crystal & space group & system & functional & result & measured \\
\hline
Zn2MgSeTe2 & #156 & +3.6% uniaxial deformation along [0001] & PBEsol & strain energy per atom 7.870 meV atom⁻¹; uniaxial stress σ (positive in tension) 2.637 GPa & - \\
BaB2ZrS3O3 & P1 & - & WC & ΔEf -2.18 eV/atom & - \\
VW2Si2 & #127 & - & SevenNet-0 (machine-learned potential) & ΔEf -0.22 eV/atom & - \\
Ga5P2Sb3 & #44 & lattice fixed to that of In5P2Sb3 & HSE06 & calculated band gap 0.00 eV & GaP0.40Sb0.60 (alloy, zinc blende, F-43m): band gap = 1.04 eV (film, 300 K, spectroscopic ellipsometry) \\
RuLu2LiO6 & #14 & -1.6% uniaxial deformation along [010] & HSE06 & average volume per atom 10.9 Å^3/atom & - \\
In5P4As & #119 & - & r2SCAN & hole effective mass mh* harmonically averaged over directions 0.139 m₀ & - \\
Sn9Si & R3m & +3% biaxial strain in the (0001) plane, other dimensions held & r²SCAN+SOC & electronic DOS in a window of about ±0.2 eV centered on the Fermi energy 0.052 states/eV per atom & - \\
KNbO3 & Amm2 & -0.8% biaxial strain in the (010) plane & r2SCAN & lowest zone-center optical phonon frequency (negative if imaginary) 114.2 1/cm; direction-averaged optical dielectric constant 4.903; direction-averaged n(0) 2.214 & unstrained KNbO3 (Amm2): electronic permittivity = 4.69, refractive index = 2.2912 (single crystal, at 600 nm) \\